Relaxed structures from a DFT study of Cl on As's site in AlAs (F-43m)

They can include metastable forms and reference structures, such as a clean host or a free molecule. Learned potentials proposed many of the starting structures, and made any amorphous part.

A periodic cell (Al27As26Cl, charge -1, net moment 1 μB), relaxed in r2SCAN:
54
Lattice="-8.5181 0 8.5181 0 8.5181 8.5181 -8.5181 8.5181 0" pbc="T T T"
Al -5.668 2.836 2.866
Al -2.811 5.617 2.869
Al -11.273 8.611 2.867
Al -5.525 8.143 3.007
As -9.725 10.121 4.048
As -4.246 4.239 4.291
As -7.144 6.996 4.353
Al -0.032 5.621 5.645
Al -8.549 8.607 5.596
Al -8.521 2.846 5.721
Al -5.667 5.619 5.726
Al -11.367 5.733 5.686
Al -2.854 8.505 5.681
Al -11.367 11.249 5.682
Al -14.184 8.611 5.777
As -7.168 4.324 7.129
As -4.274 7.103 7.107
As -10.001 7.251 7.053
As -7.105 9.96 7.082
As -9.972 12.755 7.081
As -13.003 10.122 7.324
Al -8.678 16.669 8.373
Al -11.33 2.846 8.535
Al -2.892 5.62 8.502
Al -8.586 5.808 8.466
Al -5.684 8.546 8.518
Al -11.457 8.608 8.503
Al -8.543 11.357 8.509
Al -5.667 14.129 8.508
Al -6.123 3.065 8.967
As -9.922 4.326 9.886
As -12.698 6.994 9.905
As -7.11 7.156 9.943
Cl -15.628 8.928 9.949
As -9.97 9.961 9.947
As -4.246 9.957 9.941
As -7.106 12.754 9.947
As -12.812 12.852 10.005
As -10.029 15.511 9.98
Al -8.083 3.065 10.926
Al -5.63 5.818 11.423
Al -8.536 8.546 11.369
Al -11.405 11.368 11.354
Al -8.544 14.129 11.386
As -12.833 9.905 12.739
As -9.946 7.102 12.779
As -7.112 9.957 12.805
As -9.984 12.751 12.819
As -15.565 12.852 12.76
As -12.731 15.774 12.838
Al -14.215 11.369 14.168
As -15.588 15.513 15.541
As -12.748 12.752 15.589
As -9.906 9.898 15.665

A periodic cell (Al64As63Cl, charge +2), relaxed in r2SCAN:
128
Lattice="-11.3574 0 11.3574 0 11.3574 11.3574 -11.3574 11.3574 0" pbc="T T T"
Al -8.514 5.669 2.844
Al -2.858 5.698 2.855
Al -5.669 8.509 2.853
Al -8.406 11.232 2.949
Al -0.202 3.039 3.042
As -4.263 4.26 4.259
As -7.101 7.1 4.257
As -9.966 9.935 4.261
As -12.793 12.744 4.276
Al -5.681 0.005 5.675
Al -2.857 2.856 5.697
Al -5.677 5.685 5.681
Al -0.015 5.698 5.699
Al -14.197 8.518 5.679
Al -8.505 8.51 5.688
Al -2.843 8.518 5.683
Al -5.671 11.343 5.687
Al -11.347 11.361 5.72
Al -8.519 14.187 5.72
As -7.1 4.259 7.095
As -9.943 7.102 7.095
As -4.259 7.101 7.099
As -12.78 9.937 7.101
As -7.1 9.94 7.1
As -15.617 12.775 7.1
As -9.937 12.778 7.12
As -12.776 15.617 7.104
Al -5.662 2.856 8.503
Al -8.503 5.697 8.501
Al -2.84 5.685 8.519
Al -17.035 8.518 8.517
Al -11.353 8.522 8.52
Al -5.675 8.518 8.516
Al -0.012 8.509 8.509
Al -2.847 11.344 8.511
Al -14.193 11.362 8.522
Al -8.512 11.352 8.532
Al -11.361 14.201 8.533
Al -5.682 14.192 8.521
Al -8.522 17.031 8.523
As -9.973 4.271 9.925
As -12.781 7.103 9.934
As -7.099 7.104 9.939
As -15.613 9.937 9.934
As -9.941 9.94 9.938
As -4.26 9.941 9.94
As -18.44 12.743 9.922
As -12.777 12.776 9.939
As -7.099 12.781 9.94
As -15.612 15.617 9.94
As -9.936 15.617 9.941
As -12.774 18.458 9.941
Al -8.33 3.022 11.169
Al -0.111 11.229 11.242
Al -5.662 5.696 11.343
Al -2.848 8.51 11.346
Al -11.35 5.723 11.363
Al -14.194 8.522 11.361
Al -8.512 8.534 11.352
Al -16.996 11.36 11.366
Al -11.355 11.36 11.361
Al -5.691 11.352 11.352
Al -14.183 14.201 11.355
Al -8.521 14.193 11.361
Al -2.879 14.188 11.359
Al -11.361 17.026 11.354
Al -5.683 17.031 11.362
Al -8.519 19.836 11.36
As -12.792 4.274 12.741
As -18.452 9.933 12.748
As -15.621 7.102 12.771
As -9.938 7.124 12.777
As -12.778 9.94 12.774
As -7.098 9.941 12.781
Cl -21.28 12.674 12.77
As -15.597 12.778 12.778
As -9.938 12.777 12.778
As -4.279 12.779 12.777
As -18.444 15.627 12.812
As -12.775 15.617 12.779
As -7.101 15.617 12.776
As -9.937 18.441 12.778
As -15.613 18.459 12.783
As -12.778 21.293 12.807
Al -8.525 5.723 14.189
Al -11.363 8.534 14.203
Al -5.681 8.522 14.194
Al -14.185 11.352 14.203
Al -8.52 11.36 14.195
Al -2.879 11.362 14.188
Al -16.997 14.188 14.196
Al -11.354 14.194 14.194
Al -5.692 14.202 14.201
Al -14.192 17.031 14.193
Al -11.354 19.837 14.195
As -12.776 7.104 15.616
As -15.615 9.94 15.615
As -9.935 9.94 15.617
As -18.461 12.803 15.612
As -12.776 12.78 15.615
As -7.098 12.776 15.616
As -21.259 15.631 15.632
As -15.614 15.621 15.62
As -9.939 15.617 15.614
As -18.453 18.46 15.62
As -12.781 18.452 15.62
As -15.619 21.295 15.619
Al -8.521 8.522 17.034
Al -11.363 11.352 17.024
Al -14.194 14.192 17.033
Al -8.514 14.202 17.023
Al -17.035 17.038 17.038
Al -11.353 17.032 17.032
As -9.938 12.779 18.435
As -12.775 9.941 18.455
As -15.616 12.782 18.456
As -18.452 15.621 18.459
As -12.781 15.622 18.452
As -21.289 18.459 18.46
As -15.617 18.459 18.455
As -18.452 21.294 18.452
Al -8.526 11.361 19.835
Al -11.356 14.189 19.835
Al -14.199 17.038 19.873
As -12.772 12.804 21.299
As -15.619 15.621 21.291
As -18.451 18.451 21.291
As -21.264 21.29 21.291

A periodic cell (Al64As63Cl), relaxed in r2SCAN:
128
Lattice="-11.3574 0 11.3574 0 11.3574 11.3574 -11.3574 11.3574 0" pbc="T T T"
Al -5.662 2.843 2.836
Al -8.507 5.659 2.846
Al -14.117 11.431 2.845
Al -5.633 8.458 2.852
Al -8.384 11.028 2.971
As -12.554 12.918 4.038
As -4.232 4.254 4.25
As -7.081 7.066 4.273
As -9.961 9.832 4.337
Al -11.362 11.43 5.602
Al -14.099 14.175 5.584
Al -8.515 2.843 5.691
Al -5.659 5.643 5.694
Al -8.502 8.455 5.725
Al -14.191 8.552 5.674
Al -17.01 11.397 5.697
Al -5.694 11.355 5.662
As -7.101 4.252 7.122
As -9.955 7.088 7.122
As -4.256 7.096 7.096
As -7.099 9.938 7.095
As -12.775 10.013 7.052
As -15.612 12.845 7.096
As -9.932 12.79 7.077
As -12.766 15.612 7.073
Al -11.341 2.854 8.538
Al -14.199 5.71 8.512
Al -8.514 5.689 8.525
Al -5.673 8.522 8.512
Al -0.012 8.459 8.473
Al -17.036 8.553 8.519
Al -11.363 8.585 8.478
Al -14.213 11.396 8.495
Al -8.516 11.373 8.507
Al -2.825 11.355 8.53
Al -11.352 14.201 8.504
Al -14.211 17.001 8.499
Al -19.863 11.434 8.592
Al -17.126 14.17 8.61
As -9.984 4.343 9.928
As -7.098 7.119 9.937
As -12.821 7.209 9.889
As -4.255 9.939 9.939
As -15.66 10.017 9.933
As -9.936 9.965 9.931
As -12.782 12.795 9.928
As -7.089 12.787 9.929
As -15.639 15.61 9.94
As -9.93 15.616 9.926
As -12.79 18.424 9.921
As -18.676 12.922 10.16
Al -11.491 22.383 11.221
Al -17.015 5.667 11.348
Al -11.413 5.789 11.298
Al -2.884 8.456 11.342
Al -14.234 8.588 11.346
Al -17.109 11.434 11.346
Al -11.36 11.383 11.349
Al -11.363 17.018 11.347
Al -8.506 19.814 11.348
Al -14.172 2.854 11.371
Al -5.685 5.69 11.354
Al -8.517 8.543 11.357
Al -5.667 11.373 11.356
Al -14.208 14.201 11.356
Al -8.51 14.202 11.351
Al -8.936 3.11 11.777
As -12.78 4.341 12.727
As -18.377 9.838 12.748
As -15.589 7.092 12.757
As -9.935 7.124 12.774
As -12.78 9.967 12.774
As -7.09 9.965 12.776
Cl -21.305 11.794 12.786
As -15.634 12.79 12.778
As -9.935 12.794 12.775
As -4.237 12.788 12.773
As -12.785 15.615 12.778
As -7.085 15.616 12.771
As -18.446 15.703 12.824
As -15.639 18.446 12.796
As -9.935 18.424 12.776
As -12.852 21.188 12.803
Al -10.932 3.103 13.775
Al -14.182 5.691 14.196
Al -11.352 8.544 14.192
Al -5.636 8.587 14.203
Al -14.205 11.375 14.195
Al -8.508 11.383 14.2
Al -17.056 14.213 14.18
Al -11.359 14.202 14.199
Al -14.212 17.022 14.204
Al -11.363 19.81 14.206
Al -19.814 17.149 14.254
As -12.774 7.124 15.613
As -15.618 9.941 15.611
As -9.934 9.967 15.62
As -18.51 12.76 15.559
As -12.782 12.789 15.621
As -7.087 12.795 15.623
As -15.637 15.611 15.628
As -9.938 15.614 15.626
As -21.243 15.702 15.621
As -12.797 18.432 15.638
As -15.567 21.372 15.616
As -18.405 18.568 15.662
Al -11.355 5.693 17.024
Al -14.199 8.526 17.039
Al -11.355 11.375 17.044
Al -19.888 14.213 17.013
Al -14.204 14.202 17.043
Al -17.029 17.068 17.04
Al -8.504 8.589 17.074
Al -11.363 17.021 17.052
As -18.441 15.613 18.432
As -21.273 18.451 18.429
As -12.772 9.941 18.457
As -15.617 12.767 18.454
As -9.938 12.789 18.474
As -12.788 15.611 18.477
As -15.613 18.494 18.454
As -18.449 21.375 18.501
Al -17.027 14.203 19.867
Al -19.864 17.025 19.857
As -21.263 21.195 21.217
As -12.721 12.757 21.347
As -15.591 15.612 21.281
As -18.431 18.436 21.272

A periodic cell (Al64As63Cl, charge +1, net moment 1 μB), relaxed in r2SCAN:
128
Lattice="-11.3574 0 11.3574 0 11.3574 11.3574 -11.3574 11.3574 0" pbc="T T T"
Al -5.676 5.674 0.004
Al -5.684 2.847 2.846
Al -8.512 5.673 2.844
Al -5.672 8.51 2.848
Al -2.848 5.694 2.85
Al -8.427 11.221 2.922
Al -0.187 3.035 3.025
As -4.258 4.266 4.258
As -7.098 7.101 4.259
As -9.964 9.926 4.264
As -12.795 12.755 4.278
Al -5.678 0.008 5.678
Al -8.511 2.847 5.671
Al -2.845 2.855 5.685
Al -11.353 5.674 5.68
Al -5.678 5.68 5.68
Al -0.011 5.694 5.688
Al -14.196 8.522 5.677
Al -8.509 8.512 5.684
Al -2.842 8.522 5.682
Al -5.68 11.348 5.677
Al -11.354 11.361 5.703
Al -8.523 14.192 5.699
As -7.101 4.265 7.1
As -9.941 7.105 7.096
As -4.259 7.101 7.099
As -12.78 9.942 7.098
As -7.101 9.941 7.097
As -15.618 12.787 7.098
As -9.939 12.78 7.11
As -12.776 15.623 7.097
Al -5.673 2.854 8.512
Al -14.198 5.681 8.516
Al -8.508 5.692 8.51
Al -2.84 5.68 8.518
Al -17.036 8.521 8.517
Al -11.357 8.525 8.517
Al -5.675 8.521 8.515
Al -0.009 8.511 8.511
Al -2.838 11.348 8.519
Al -14.198 11.366 8.516
Al -8.514 11.356 8.524
Al -11.364 14.204 8.524
Al -5.68 14.195 8.518
Al -8.523 17.031 8.514
As -9.969 4.282 9.92
As -12.782 7.107 9.932
As -7.098 7.106 9.937
As -15.614 9.941 9.933
As -9.94 9.943 9.936
As -4.257 9.941 9.94
As -18.438 12.75 9.92
As -12.778 12.779 9.936
As -7.098 12.781 9.937
As -15.619 15.622 9.94
As -9.937 15.618 9.937
As -12.777 18.46 9.938
Al -8.331 3.027 11.171
Al -5.671 5.692 11.347
Al -2.844 8.513 11.349
Al -0.085 11.218 11.265
Al -14.19 14.204 11.35
Al -11.358 5.714 11.359
Al -14.197 8.524 11.358
Al -8.513 8.531 11.352
Al -17.009 11.358 11.36
Al -11.358 11.361 11.357
Al -5.684 11.356 11.353
Al -8.519 14.197 11.358
Al -2.86 14.192 11.361
Al -11.362 17.03 11.352
Al -8.513 19.837 11.352
As -12.8 4.288 12.746
As -18.446 9.92 12.748
As -15.619 7.105 12.774
As -9.938 7.118 12.776
As -12.778 9.943 12.774
As -7.097 9.943 12.778
Cl -21.267 12.537 12.751
As -15.605 12.78 12.775
As -9.938 12.78 12.776
As -4.27 12.78 12.778
As -18.439 15.639 12.808
As -12.777 15.618 12.777
As -7.098 15.618 12.776
As -9.937 18.445 12.776
As -15.615 18.463 12.779
As -12.782 21.283 12.805
Al -8.522 5.713 14.196
Al -11.363 8.53 14.201
Al -5.679 8.525 14.195
Al -14.191 11.355 14.2
Al -8.518 11.36 14.196
Al -2.862 11.362 14.194
Al -17.015 14.19 14.193
Al -11.357 14.197 14.195
Al -14.199 17.032 14.192
Al -11.36 19.84 14.2
As -12.778 7.107 15.617
As -15.619 9.941 15.614
As -9.936 9.943 15.616
As -18.475 12.79 15.597
As -12.777 12.781 15.615
As -7.098 12.779 15.616
As -21.267 15.644 15.639
As -15.619 15.616 15.617
As -9.938 15.618 15.615
As -12.784 18.446 15.623
As -18.452 18.464 15.619
As -15.617 21.3 15.618
Al -8.519 8.524 17.035
Al -11.362 11.355 17.029
Al -14.196 14.195 17.034
Al -17.037 17.037 17.035
As -9.936 12.78 18.442
As -12.775 9.941 18.458
As -15.617 12.779 18.455
As -18.454 15.616 18.452
As -12.779 15.617 18.457
As -21.293 18.463 18.457
As -15.617 18.46 18.453
As -18.452 21.299 18.452
Al -8.522 11.358 19.848
Al -11.354 14.19 19.852
As -12.758 12.79 21.313
As -15.614 15.616 21.292
As -18.448 18.445 21.286
As -21.267 21.278 21.285

A periodic cell (Al27As26Cl), relaxed in r2SCAN:
54
Lattice="-8.5181 0 8.5181 0 8.5181 8.5181 -8.5181 8.5181 0" pbc="T T T"
Al -2.844 0.04 2.829
Al -5.661 2.858 2.846
Al -0.089 2.962 2.882
Al -8.494 5.696 2.856
Al -2.872 5.744 2.87
Al -4.908 7.768 3.6
As -9.91 9.955 4.249
As -4.25 4.262 4.255
As -7.16 7.109 4.296
Al -5.628 5.748 5.634
Al -2.933 8.455 5.577
Al -5.685 0.043 5.664
Al -2.829 2.871 5.669
Al -11.358 5.705 5.672
Al -8.505 8.542 5.699
As -7.12 4.303 7.069
As -9.945 7.138 7.084
As -4.274 7.126 7.147
As -12.773 9.957 7.109
As -7.091 9.969 7.11
As -9.927 12.812 7.098
Al -5.6 2.99 8.397
Al -0.119 8.485 8.394
Al -14.175 5.698 8.532
Al -8.524 5.706 8.506
Al -2.84 5.714 8.514
Al -11.329 8.544 8.522
Al -5.674 8.545 8.538
Al -8.503 11.392 8.523
Cl -15.767 10.067 9.811
As -9.953 4.297 9.91
As -12.735 7.113 9.864
As -7.098 7.124 9.928
As -9.918 9.971 9.936
As -4.249 9.978 9.929
As -7.082 12.809 9.947
As -12.771 12.792 9.955
As -9.911 15.655 9.954
Al -5.679 5.72 11.35
Al -8.492 8.543 11.351
Al -11.339 11.369 11.365
As -9.886 7.125 12.749
As -12.778 10.045 12.768
As -7.1 9.978 12.773
As -15.592 12.788 12.767
As -9.941 12.812 12.763
As -12.775 15.656 12.774
Al -8.514 5.711 14.179
Al -14.183 11.37 14.206
Al -8.536 11.377 14.189
As -9.997 9.945 15.546
As -12.785 12.811 15.606
As -15.596 15.655 15.632
Al -11.356 11.379 17.007

A periodic cell (Al27As26Cl, charge +1, net moment 1 μB), relaxed in r2SCAN with forces of up to 0.11 eV/Å left:
54
Lattice="-8.5181 0 8.5181 0 8.5181 8.5181 -8.5181 8.5181 0" pbc="T T T"
Al -2.879 5.661 2.844
Al -0.137 2.928 2.901
Al -5.129 7.916 3.404
As -4.295 4.225 4.238
As -9.959 9.899 4.238
As -7.188 7.046 4.285
Al -2.892 8.461 5.644
Al -2.872 2.828 5.659
Al -5.689 5.663 5.653
Al -0.04 5.656 5.656
Al -8.546 8.499 5.687
Al -5.708 11.329 5.691
As -7.157 4.246 7.072
As -9.983 7.087 7.069
As -4.303 7.08 7.101
As -12.814 9.899 7.087
As -7.128 9.917 7.089
As -9.964 12.755 7.085
Al -5.638 2.921 8.396
Al -0.139 8.42 8.387
Al -8.555 5.677 8.494
Al -2.876 5.658 8.488
Al -11.366 8.502 8.504
Al -5.714 8.494 8.511
Al -8.546 11.332 8.503
Al -2.887 11.329 8.496
Al -5.712 14.152 8.515
Cl -15.756 10.02 9.798
As -9.976 4.245 9.891
As -12.767 7.044 9.861
As -7.133 7.079 9.919
As -9.961 9.92 9.922
As -4.297 9.922 9.917
As -12.811 12.747 9.941
As -7.13 12.749 9.924
As -9.955 15.599 9.935
Al -5.711 5.677 11.335
Al -8.543 8.493 11.338
Al -2.883 8.506 11.326
Al -11.366 11.33 11.339
Al -5.711 11.329 11.342
Al -8.536 14.156 11.339
As -9.951 7.078 12.752
As -7.137 9.922 12.753
As -12.775 9.984 12.796
As -15.62 12.747 12.76
As -9.975 12.768 12.75
As -12.807 15.609 12.756
Al -5.722 8.505 14.159
Al -8.556 11.338 14.158
Al -11.395 14.179 14.172
As -9.986 9.933 15.574
As -12.81 12.765 15.599
As -15.627 15.599 15.61

A periodic cell (Al27As26Cl, charge +2), relaxed in HSE06:
54
Lattice="-8.5181 0 8.5181 0 8.5181 8.5181 -8.5181 8.5181 0" pbc="T T T"
Al -2.855 5.672 2.859
Al -0.203 3.025 3.04
Al -5.578 8.386 2.954
As -4.27 4.252 4.265
As -7.139 7.083 4.266
As -9.96 9.891 4.282
Al -2.85 2.846 5.688
Al -5.675 5.671 5.682
Al -0.021 5.672 5.694
Al -8.51 8.514 5.721
Al -2.847 8.489 5.687
Al -5.691 11.329 5.723
As -7.153 4.262 7.09
As -9.953 7.094 7.098
As -4.267 7.086 7.106
As -12.773 9.89 7.093
As -7.106 9.929 7.126
As -9.944 12.769 7.108
Al -5.51 3.008 8.344
Al -0.119 8.383 8.411
Al -8.52 5.712 8.531
Al -2.842 5.67 8.514
Al -11.332 8.513 8.54
Al -5.684 8.502 8.523
Al -8.528 11.347 8.527
Al -2.886 11.332 8.528
Al -5.695 14.147 8.534
As -9.963 4.264 9.898
As -12.786 7.083 9.912
As -7.108 7.109 9.945
Cl -15.61 9.813 9.938
As -9.928 9.928 9.947
As -4.288 9.929 9.943
As -7.107 12.751 9.945
As -12.773 12.778 9.988
As -9.946 15.602 9.978
Al -2.882 8.515 11.349
Al -5.696 5.709 11.357
Al -8.531 8.502 11.368
Al -11.331 11.331 11.361
Al -5.687 11.347 11.366
Al -8.518 14.149 11.357
As -9.948 7.086 12.785
As -7.109 9.929 12.764
As -12.786 9.955 12.784
As -15.581 12.781 12.802
As -9.953 12.773 12.787
As -12.781 15.611 12.787
Al -5.702 8.514 14.168
Al -8.524 11.332 14.165
Al -11.367 14.189 14.202
As -9.947 9.959 15.623
As -12.782 12.773 15.617
As -15.59 15.599 15.623

A periodic cell (Al27As26Cl, charge +1, net moment 1 μB), relaxed in HSE06:
54
Lattice="-8.5181 0 8.5181 0 8.5181 8.5181 -8.5181 8.5181 0" pbc="T T T"
Al -2.857 0.008 2.847
Al -2.852 5.671 2.856
Al -5.593 8.373 2.935
Al -0.152 2.99 2.987
As -4.27 4.252 4.264
As -7.131 7.082 4.272
As -9.952 9.934 4.273
Al -2.848 2.844 5.69
Al -5.677 5.671 5.683
Al -8.527 8.525 5.695
Al -2.848 8.491 5.688
Al -5.696 11.344 5.697
Al -8.536 14.19 5.693
As -7.135 4.275 7.088
As -9.953 7.105 7.096
As -4.27 7.091 7.11
As -12.783 9.929 7.101
As -7.107 9.931 7.11
As -9.943 12.771 7.112
Al -5.547 2.985 8.385
Al -0.096 8.375 8.434
Al -8.532 5.698 8.521
Al -11.357 8.522 8.524
Al -5.688 8.511 8.527
Al -8.528 11.345 8.527
Al -2.86 11.345 8.529
Al -11.36 14.192 8.52
Al -5.688 14.157 8.524
As -9.967 4.278 9.917
As -12.78 7.078 9.918
As -7.109 7.099 9.943
Cl -15.603 9.663 9.929
As -9.945 9.93 9.947
As -4.271 9.932 9.944
As -7.109 12.761 9.947
As -12.771 12.793 9.969
As -9.949 15.603 9.972
Al -5.689 5.697 11.366
Al -8.528 8.508 11.364
Al -11.357 11.343 11.359
Al -5.686 11.346 11.366
Al -8.528 14.159 11.368
As -9.945 7.09 12.784
As -12.795 9.939 12.778
As -7.11 9.931 12.779
As -15.603 12.794 12.804
As -9.957 12.764 12.791
As -12.782 15.623 12.787
Al -5.689 8.523 14.192
Al -8.523 11.344 14.19
Al -11.369 14.195 14.202
As -9.939 9.94 15.63
As -12.779 12.765 15.614
As -15.599 15.599 15.618

A periodic cell (Al27As26Cl), relaxed in HSE06:
54
Lattice="-8.5181 0 8.5181 0 8.5181 8.5181 -8.5181 8.5181 0" pbc="T T T"
Al -2.824 2.841 0.016
Al -5.677 2.825 2.856
Al -2.81 5.625 2.865
Al -11.28 8.608 2.867
Al -5.557 8.184 2.98
As -9.754 10.114 4.076
As -4.252 4.228 4.282
As -7.139 7 4.348
Al -0.028 5.629 5.647
Al -8.547 8.607 5.604
Al -8.518 2.84 5.707
Al -5.668 5.622 5.727
Al -11.366 5.727 5.685
Al -2.853 8.51 5.681
Al -11.363 11.286 5.687
Al -14.184 8.61 5.769
As -7.166 4.32 7.116
As -4.27 7.1 7.105
As -9.998 7.243 7.054
As -7.102 9.949 7.088
As -9.959 12.749 7.091
As -12.977 10.115 7.297
Al -8.667 16.695 8.386
Al -2.886 5.627 8.504
Al -8.591 5.801 8.461
Al -5.687 8.533 8.524
Al -11.449 8.609 8.503
Al -8.534 11.345 8.517
Al -5.674 14.13 8.514
Al -6.109 3.084 8.95
As -9.933 4.32 9.888
As -12.71 7.005 9.91
As -7.108 7.124 9.943
As -9.965 9.949 9.948
As -4.249 9.946 9.94
As -7.106 12.748 9.946
Cl -15.651 8.963 9.965
As -12.8 12.847 10
As -10.024 15.516 9.98
Al -8.098 3.081 10.942
Al -5.622 5.809 11.429
Al -8.528 8.533 11.363
Al -11.392 11.363 11.352
Al -8.537 14.13 11.38
As -12.834 9.908 12.737
As -9.947 7.102 12.781
As -7.112 9.946 12.8
As -15.567 12.848 12.772
As -9.982 12.753 12.817
As -12.732 15.765 12.837
Al -14.217 11.365 14.18
As -15.587 15.522 15.547
As -12.751 12.754 15.59
As -9.906 9.902 15.663

A periodic cell (Al27As26Cl, charge -1, net moment 1 μB), relaxed in HSE06 with forces of up to 0.13 eV/Å left:
54
Lattice="-8.5181 0 8.5181 0 8.5181 8.5181 -8.5181 8.5181 0" pbc="T T T"
Cl -7.631 9.871 2.412
Al -2.848 5.661 2.847
Al -8.508 5.776 2.775
Al -11.286 8.506 2.78
Al -0.279 3.034 3.217
As -7.023 7.12 4.23
As -4.288 4.269 4.27
As -10.106 9.935 4.44
Al -5.711 5.66 5.715
Al -0.03 5.717 5.738
Al -8.495 8.501 5.662
Al -2.849 8.516 5.706
Al -5.677 11.344 5.694
Al -2.953 2.875 5.792
As -7.062 4.166 7.127
As -9.896 7.041 7.074
As -4.257 7.079 7.117
As -12.789 9.836 7.061
As -7.104 9.932 7.108
As -9.969 12.8 7.149
Al -8.081 0.402 8.333
Al -8.473 5.616 8.497
Al -11.332 8.47 8.473
Al -5.675 8.503 8.521
Al -14.56 10.738 8.461
Al -8.531 11.353 8.526
Al -11.372 14.207 8.615
As -12.946 12.594 9.789
As -9.776 15.785 9.797
As -12.744 7.05 9.9
As -7.104 7.076 9.931
As -9.962 9.92 9.922
As -4.253 9.936 9.936
As -7.097 12.789 9.924
As -9.932 4.241 9.951
Al -8.523 8.511 11.344
Al -14.057 8.558 11.31
Al -11.415 11.391 11.285
Al -5.687 11.354 11.35
Al -14.18 14.104 11.271
As -9.926 12.805 12.667
As -12.733 15.548 12.651
As -9.953 7.103 12.779
As -7.097 9.925 12.766
As -12.741 9.963 12.796
As -15.612 12.849 12.86
Al -8.534 11.409 14.147
Al -11.328 14.178 14.135
Al -14.135 16.956 14.088
As -9.927 9.966 15.57
As -12.742 12.773 15.593
As -15.558 15.608 15.567
Al -11.344 11.332 17.021
Al -14.185 14.171 16.999

A periodic cell (Al27As26Cl, charge -2), relaxed in HSE06:
54
Lattice="-8.5181 0 8.5181 0 8.5181 8.5181 -8.5181 8.5181 0" pbc="T T T"
Cl -7.967 9.783 2.406
Al -2.87 5.671 2.846
Al -8.468 5.82 2.799
Al -11.289 8.515 2.798
Al -0.367 3.054 3.221
As -6.945 7.232 4.135
As -4.314 4.29 4.289
As -10.174 9.956 4.503
Al -8.471 8.499 5.608
Al -8.483 2.902 5.693
Al -5.793 5.682 5.707
Al -2.87 8.517 5.684
Al -8.537 14.205 5.711
Al -3.017 2.897 5.851
As -9.837 7.026 7.055
As -4.265 7.067 7.097
As -12.801 9.814 7.112
As -7.103 9.936 7.093
As -6.963 4.077 7.223
As -9.977 12.814 7.151
Al -8.131 0.373 8.339
Al -8.425 5.577 8.473
Al -11.291 8.43 8.451
Al -5.673 8.497 8.505
Al -8.527 11.359 8.519
Al -11.378 14.222 8.633
Al -14.472 10.437 8.781
As -12.897 12.616 9.806
As -9.797 15.776 9.8
As -9.96 4.272 9.935
As -12.723 7.047 9.887
As -7.1 7.076 9.931
As -9.956 9.923 9.919
As -4.26 9.935 9.936
As -7.093 12.797 9.923
Al -14.019 8.891 10.946
Al -8.519 8.514 11.347
Al -11.372 11.428 11.317
Al -14.154 14.109 11.265
Al -5.687 11.359 11.358
As -9.856 12.816 12.695
As -12.73 15.548 12.673
As -9.95 7.095 12.776
As -7.089 9.921 12.782
As -12.728 9.968 12.766
As -15.616 12.815 12.81
Al -11.3 14.171 14.138
Al -14.136 16.951 14.118
Al -14.181 11.333 14.184
As -9.946 9.957 15.55
As -12.744 12.77 15.578
As -15.574 15.58 15.559
Al -11.349 11.328 17.013
Al -14.166 14.177 16.996

A periodic cell (Al27As26Cl, charge -4, net moment 2 μB), relaxed in HSE06:
54
Lattice="-8.5181 0 8.5181 0 8.5181 8.5181 -8.5181 8.5181 0" pbc="T T T"
Cl -8.039 10.098 2.354
Al -5.672 2.851 2.845
Al -8.49 5.779 2.813
Al -11.29 8.492 2.813
Al -2.8 5.634 2.867
Al -0.554 3.258 3.395
As -6.993 7.248 4.105
As -4.314 4.302 4.301
As -10.194 9.896 4.506
Al -0.039 5.622 5.625
Al -8.492 8.49 5.607
Al -8.469 2.856 5.736
Al -5.815 5.725 5.685
Al -3.008 2.872 5.839
As -9.847 7.033 7.061
As -4.243 7.087 7.077
As -12.828 9.823 7.144
As -7.098 9.945 7.072
As -9.986 12.817 7.144
As -6.946 4.105 7.202
Al -8.422 5.584 8.449
Al -11.315 8.418 8.466
Al -5.657 8.507 8.492
Al -16.509 8.789 8.511
Al -8.528 11.368 8.505
Al -11.358 14.246 8.645
Al -14.52 10.501 8.824
As -12.86 12.64 9.796
As -9.786 15.77 9.836
As -9.945 4.301 9.878
As -12.693 7.015 9.913
As -7.077 7.077 9.921
As -9.943 9.917 9.906
As -4.24 9.942 9.935
As -7.081 12.799 9.913
Al -14.202 8.793 10.821
Al -8.505 8.515 11.343
Al -11.401 11.385 11.318
Al -14.113 14.109 11.266
As -12.797 9.887 12.683
As -9.865 12.756 12.72
As -12.73 15.549 12.692
As -9.945 7.136 12.777
As -7.067 9.914 12.781
As -15.554 12.824 12.772
Al -14.156 11.322 14.127
Al -11.301 14.15 14.149
Al -11.37 8.586 14.199
Al -14.144 16.931 14.153
As -15.604 15.529 15.521
As -9.851 9.878 15.635
As -12.738 12.727 15.579
Al -11.291 11.316 16.997
Al -14.145 14.193 16.977

A periodic cell (Al27As26Cl, charge -3, net moment 1 μB), relaxed in HSE06:
54
Lattice="-8.5181 0 8.5181 0 8.5181 8.5181 -8.5181 8.5181 0" pbc="T T T"
Cl -8.041 9.863 2.389
Al -5.684 2.852 2.847
Al -2.863 5.68 2.849
Al -8.486 5.8 2.809
Al -11.289 8.509 2.806
Al -0.412 3.095 3.252
As -6.968 7.243 4.113
As -4.32 4.31 4.301
As -10.196 9.964 4.526
Al -8.474 8.497 5.606
Al -8.479 2.878 5.731
Al -5.824 5.722 5.699
Al -0.017 5.683 5.697
Al -2.87 8.564 5.696
Al -3.046 2.897 5.879
As -9.845 7.026 7.052
As -4.256 7.077 7.09
As -12.836 9.822 7.15
As -7.104 9.939 7.093
As -6.957 4.1 7.219
As -9.985 12.827 7.153
Al -11.297 8.433 8.45
Al -8.426 5.581 8.472
Al -5.665 8.498 8.501
Al -16.544 8.816 8.459
Al -8.53 11.369 8.516
Al -11.371 14.248 8.657
Al -14.519 10.496 8.83
As -12.885 12.637 9.804
As -9.794 15.775 9.82
As -9.97 4.281 9.932
As -12.697 7.032 9.876
As -7.096 7.08 9.932
As -9.953 9.925 9.916
As -4.258 9.939 9.942
As -7.089 12.804 9.921
Al -14.141 8.813 10.85
Al -11.402 11.405 11.32
Al -14.151 14.108 11.268
Al -8.519 8.518 11.351
As -12.781 9.906 12.705
As -9.862 12.773 12.709
As -12.731 15.546 12.686
As -9.956 7.113 12.787
As -7.083 9.922 12.786
As -15.614 12.805 12.809
Al -11.3 14.15 14.14
Al -14.136 16.951 14.132
Al -14.167 11.303 14.155
As -15.567 15.554 15.536
As -9.876 9.898 15.615
As -12.736 12.733 15.573
Al -11.32 11.301 17.005
Al -14.149 14.175 16.983
